First-principles data

rhombohedral carbon (C) in R-3, No. 148
functional: TPSS
calculated energy band gap: 3.6 eV
experimental value: C (diamond, Fd-3m): band gap 5.47 eV

Ti5C2N3 in R-3m, on the lattice of Hf5C2N3
functional: PBE
calculated energy band gap: 0.0 eV

marcasite-type ruthenium diphosphide in Pnnm, No. 58
functional: GW (G0W0 from PBE)
calculated energy band gap: 0.9 eV
experimental value: optical gap 1.0 eV (298 K, approximate, sintered sample, diffuse reflectance)

cubic lead hafnium oxide
functional: PW91
calculated energy band gap: 2.4 eV
experimental value: PbHfO3 (perovskite, Pbam): band gap 3.4 eV (optical measurement)

monoclinic Ge2Bi2Te5 in Cm, No. 8
functional: HSE06@PBE
remark: doubtful: the k-points may have missed a band edge, or a crossing of bands
calculated energy band gap: 0.5 eV

cubic potassium tantalum oxide (KTaO3) in Pm-3m, No. 221
functional: HSE06
calculated energy band gap: 3.4 eV
experimental value: band gap 3.5 eV (powder, diffuse reflectance)

Al2NP in P3m1
functional: HSE06
calculated energy band gap: 0.2 eV

tetragonal AgBS2 in I-42d, No. 122
functional: PBEsol
calculated energy band gap: 2.0 eV